Simulation summary

* rhombohedral Nb2Si3C3Sn2 [No. 160]: PET-OMat-S (machine-learned potential) E_form 0.3 eV atom⁻¹
* tetragonal LaB12Si [No. 123]: SevenNet-l3i5 (machine-learned potential) E_form 0.0 eV atom⁻¹
* Sr2HfZrO6 [C2/m]: MS2 E_form -3.5 eV atom⁻¹
* tetragonal Au4HfS4 [No. 121]: MACE-MPA-0 (machine-learned potential) E_form -0.3 eV atom⁻¹
* tetragonal HfTaGe2 [No. 123]: DFT (PBEsol) E_form -0.3 eV atom⁻¹
* tetragonal GaB2P3 [No. 119]: MS2 E_form -0.3 eV atom⁻¹
* monoclinic ordered NiSi0.25Ge0.75 [No. 6]: MACE-MPA-0 (machine-learned potential) E_form -0.4 eV atom⁻¹
* GeSiO4 [P-6m2]: PW91 (remark: doubtful: it includes the strain energy of another functional's geometry) E_form -2.1 eV atom⁻¹
* rhombohedral KNa4AgSb2 [No. 166]: SevenNet-0+D3(BJ) (machine-learned potential) E_form -0.4 eV atom⁻¹
* GeSiS2Se2 [C2], C2 order with 50% unlike pairs: PET-OMAD-S (machine-learned potential) E_form -0.4 eV atom⁻¹
* Sn2VSe3Te3 [P3m1]: PBE+D3(BJ) E_form -0.3 eV atom⁻¹
* half-Heusler HfPtGe: DFT-LDA E_form -1.0 eV atom⁻¹
* hexagonal Ti2Ga [No. 194]: revPBE E_form -0.4 eV atom⁻¹; vs expt.: formation enthalpy = -0.4042 eV/atom (powder, 298 K, direct synthesis calorimetry)
* orthorhombic Mg2V2CrO8 [No. 64]: PBE+U E_form -2.6 eV atom⁻¹
* monoclinic ScV3ZnO8 [No. 9]: PBE+U E_form -2.7 eV atom⁻¹
* ZrSnO4 [P-4m2]: SevenNet-l3i5 (machine-learned potential) E_form -2.4 eV atom⁻¹
* NaV2O5 [Pmmn], started as Pmn21: r2SCAN meta-GGA E_form -2.6 eV atom⁻¹
* orthorhombic Li2CoNiO4 [No. 74], initial structure: Imma, form 1: DFT (PBEsol) E_form -1.5 eV atom⁻¹
* orthorhombic Ti4CN3 [No. 65]: SevenNet-0 (machine-learned potential) E_form -1.6 eV atom⁻¹
* ThCr2Si2-type BaPd2As2 [No. 139], input structure in space group I4/mmm: MS2 (remark: doubtful: it includes the strain energy of another functional's geometry) E_form -0.8 eV atom⁻¹
* orthorhombic ScTi3N4 [No. 65]: DFT (PBE) (remark: doubtful: it includes the strain energy of another functional's geometry) E_form -1.8 eV atom⁻¹
* orthorhombic ZrTa7Si8 [No. 47]: DFT-LDA (remark: doubtful: it includes the strain energy of another functional's geometry) E_form -0.3 eV atom⁻¹
* orthorhombic P2S5 [No. 43]: LAK (remark: doubtful: it includes the strain energy of another functional's geometry) E_form -0.2 eV atom⁻¹; vs expt.: P2S5 (P-1): formation enthalpy = -186 kJ/mol
* zinc-blende InP: SCAN E_form -0.4 eV atom⁻¹; vs expt.: formation enthalpy = -88.7 kJ/mol (298 K)
* Ti2CrCN2 [P3m1]: MACE-MPA-0 (machine-learned potential) E_form -1.1 eV atom⁻¹
* hexagonal VSiC2 [No. 186]: DFT (PBEsol) E_form 0.1 eV atom⁻¹
* tetragonal ZrVC2 [No. 123]: DFT (PBE) E_form -0.5 eV atom⁻¹
* Cs2ClBr [Fm-3m]: SevenNet-l3i5 (machine-learned potential) E_form -1.9 eV atom⁻¹
* trigonal SnSi5C6 [No. 156]: RPBE (remark: doubtful: it includes the strain energy of another functional's geometry) E_form 0.1 eV atom⁻¹
* B2NAs [P-6m2]: PET-OMat-S (machine-learned potential) (remark: doubtful: it includes the strain energy of another functional's geometry) E_form 0.7 eV atom⁻¹
* Ga2NAs [R3m]: PET-OMat-S (machine-learned potential) E_form -0.1 eV atom⁻¹
* monoclinic ordered Mg0.25Cd0.25Zn0.5Se [No. 6]: PET-OMAD-S (machine-learned potential) E_form -0.8 eV atom⁻¹